[TPSS] NOSrY in P4/mmm: mean atomic volume = 16.0 Å³/atom
[DFT (PBEsol)] Cd2Hg2ZnSe5 in R3m, -1.2% biaxial strain in the (10-10) plane: mean atomic volume = 26.9 Å³/atom
[r2SCAN meta-GGA] β-tungsten diphosphide, (001) biaxial strain, ε = -1%: mean atomic volume = 14.6 Å³/atom; vs observed: unstrained WP2 (Cmc21): volume 14.64 Å³/atom (diffraction)
[MS0] aluminum niobate in P2/c: mean atomic volume = 10.0 Å³/atom
[MACE-MPA-0 (machine-learned potential)] C15 Cr2Nb, (001) biaxial strain, ε = +1.5%: mean atomic volume = 14.2 Å³/atom; vs observed: unstrained Cr2Nb (Fd-3m): volume 14.13 Å³/atom (diffraction)
[HSE06 hybrid DFT] Cd2GeSiSr2 in P4mm: mean atomic volume = 26.2 Å³/atom
[DFT-LDA] Ca in Im-3m: mean atomic volume = 37.4 Å³/atom; vs observed: Ca (Fm-3m): volume 43.63 Å³/atom (299 K, diffraction)
[DFT-LDA] lithium nitride in Pm-3m, -1.5% strain applied along the [001] axis: mean atomic volume = 14.1 Å³/atom; vs observed: unstrained Li3N (P6/mmm): volume 11.36 Å³/atom (diffraction)
[SevenNet-l3i5 (machine-learned potential)] cubic barium disilicide: mean atomic volume = 25.9 Å³/atom; vs observed: BaSi2 (P-3m1): volume 25.20 Å³/atom (diffraction)
[r2SCAN meta-GGA] NbZr2TiN2 in Amm2: mean atomic volume = 14.5 Å³/atom
[MS-PBEl] LaIr3Pt2 in P6/mmm: mean atomic volume = 17.7 Å³/atom
[DFT (PBEsol)] TiW3 intermetallic in Cmcm: mean atomic volume = 15.5 Å³/atom
[PET-OMat-S (machine-learned potential)] CNNb2Ru2 in Pm: mean atomic volume = 12.5 Å³/atom
[r2SCAN meta-GGA] ZnCd3Te4 in P-43m: mean atomic volume = 33.5 Å³/atom
[r2SCAN meta-GGA] YAuSi (yttrium gold silicide) in P-62m: mean atomic volume = 19.6 Å³/atom; vs observed: YAuSi (P63mc): volume 20.03 Å³/atom (diffraction)
[r2SCAN meta-GGA] lithium strontium orthosilicate in I-42m: mean atomic volume = 11.1 Å³/atom
[DFT (PBEsol)] Ag2GeHgTe4 in I-42m: mean atomic volume = 31.3 Å³/atom
[MACE-MPA-0 (machine-learned potential)] NiMgZn5 intermetallic in P4/mmm: mean atomic volume = 16.0 Å³/atom
[BLYP] Pb4CdSe5 in I4/m: mean atomic volume = 31.0 Å³/atom
[DFT-LDA] ZrV2C2 (zirconium vanadium carbide) in Immm: mean atomic volume = 11.9 Å³/atom
[r2SCAN meta-GGA] Br5Cs2MoO in I4mm: mean atomic volume = 34.7 Å³/atom
[r2SCAN meta-GGA] Fe2Co3Pd in P4mm: mean atomic volume = 12.1 Å³/atom
[MACE-MPA-0 (machine-learned potential)] Ti4GaSi in I422: mean atomic volume = 15.9 Å³/atom
[DFT-LDA] Ruddlesden–Popper Sr3Ti2O7 in I4/mmm, -0.8% biaxial strain in the (001) plane: mean atomic volume = 12.3 Å³/atom; vs observed: unstrained Sr3Ti2O7 (I4/mmm): volume 12.92 Å³/atom (diffraction)